Simulation summary

GGA-PBEsol predicts that Y2IrGa3 in Cm has a polycrystalline longitudinal sound velocity of 4.412 km s⁻¹, a transverse acoustic velocity vT in polycrystalline form of 2.366 km s⁻¹ and a Debye temperature (elastic) of 293.8 K. HSE gives InAl2GaP2Bi2 in Amm2 a polycrystalline longitudinal sound velocity of 4.273 km s⁻¹, a transverse acoustic velocity vT in polycrystalline form of 2.408 km s⁻¹ and a Debye temperature (elastic) of 265.7 K. PET-MAD-S 1.6+D3(BJ) (machine-learned potential) predicts that LiTaRuSn in F-43m has a polycrystalline longitudinal sound velocity of 5.001 km s⁻¹, a transverse acoustic velocity vT in polycrystalline form of 2.520 km s⁻¹ and a Debye temperature (elastic) of 339.3 K. PET-OMAD-S (machine-learned potential) predicts that Ta3Ru in Fm-3m has a polycrystalline longitudinal sound velocity of 4.582 km s⁻¹, a transverse acoustic velocity vT in polycrystalline form of 2.359 km s⁻¹ and a Debye temperature (elastic) of 309.7 K. PET-OMAD-S (machine-learned potential) gives LaPdSb in F-43m a polycrystalline longitudinal sound velocity of 4.003 km s⁻¹, a transverse acoustic velocity vT in polycrystalline form of 1.953 km s⁻¹ and a Debye temperature (elastic) of 220.9 K. HSE predicts that Ga3AlP3Sb in Amm2 has a polycrystalline longitudinal sound velocity of 5.826 km s⁻¹, a transverse acoustic velocity vT in polycrystalline form of 3.400 km s⁻¹ and a Debye temperature (elastic) of 398.3 K. HSE predicts that SrPb4Se4S in Immm has a polycrystalline longitudinal sound velocity of 3.502 km s⁻¹, a transverse acoustic velocity vT in polycrystalline form of 1.981 km s⁻¹ and a Debye temperature (elastic) of 213.2 K. r²SCAN predicts that Ge in P4_2/mnm has a polycrystalline longitudinal sound velocity of 4.871 km s⁻¹, a transverse acoustic velocity vT in polycrystalline form of 2.867 km s⁻¹ and a Debye temperature (elastic) of 319.4 K. In the lab, Ge (Fd-3m) shows a longitudinal speed of sound of 5400 m/s, or 5.4 km/s, a transverse speed of sound of 3.18 km/s (298 K, quasi-isotropic) and a Debye temperature of 373 K (compiled low-temperature limit).